DFT results

tetragonal SrPbZr₂O₆ [P4/mmm] by SCAN -> mean atomic volume 14.3 Å³/atom
Zn3PAs [Cmme], at 16 GPa by r²SCAN -> mean atomic volume 16.3 Å³/atom
monoclinic PbZn₃Se₂Te₂ [Cm], -1.2% biaxial strain in the (010) plane by SevenNet-l3i5+D3(BJ) (machine-learned potential) -> mean atomic volume 27.6 Å³/atom
cubic NbCoSn [F4̄3m], +0.75% biaxial strain in the (001) plane by GGA-PBE -> mean atomic volume 17.9 Å³/atom; vs experiment: unstrained NbCoSn (F-43m): volume 17.53 Å³/atom (diffraction)
half-Heusler ScNiBi, -1.6% biaxial strain in the (001) plane by GGA-PBEsol -> mean atomic volume 19.1 Å³/atom
rhombohedral InAl₅N₆ [R3] by PET-OMat-S (machine-learned potential) -> mean atomic volume 11.4 Å³/atom
trigonal Al₃PAs₂ [P3m1], +1.2% biaxial strain in the (0001) plane by GFN1-xTB (tight binding) -> mean atomic volume 21.9 Å³/atom
cubic Cs₂NaGdF₆ [Fm3̄m] by PBE+U -> mean atomic volume 19.9 Å³/atom
fcc Pd by r²SCAN -> mean atomic volume 15.1 Å³/atom; vs experiment: volume 14.75 Å³/atom (diffraction)
hexagonal ThIr₅ [P6/mmm] by r²SCAN+SOC -> mean atomic volume 17.6 Å³/atom; vs experiment: volume 17.48 Å³/atom (diffraction)
rhombohedral AuCu₄ [R3̄m] by GGA-PBEsol -> mean atomic volume 12.8 Å³/atom
orthorhombic GaAl₂BSb₄ [Pmm2] by GGA-PBEsol -> mean atomic volume 26.1 Å³/atom
TlFeSe2O8 [P321] by PBE+U -> mean atomic volume 17.3 Å³/atom
Cs2LaTa2O8 [P4/mmm] by SevenNet-0 (machine-learned potential) -> mean atomic volume 18.2 Å³/atom
monoclinic PbMg₃Se₂Te₂ [Cm] by GGA-PBEsol -> mean atomic volume 30.8 Å³/atom
trigonal Sc₂YN₃ [P3̄m1], +1% biaxial strain in the (0001) plane by PET-OMat-S (machine-learned potential) -> mean atomic volume 12.8 Å³/atom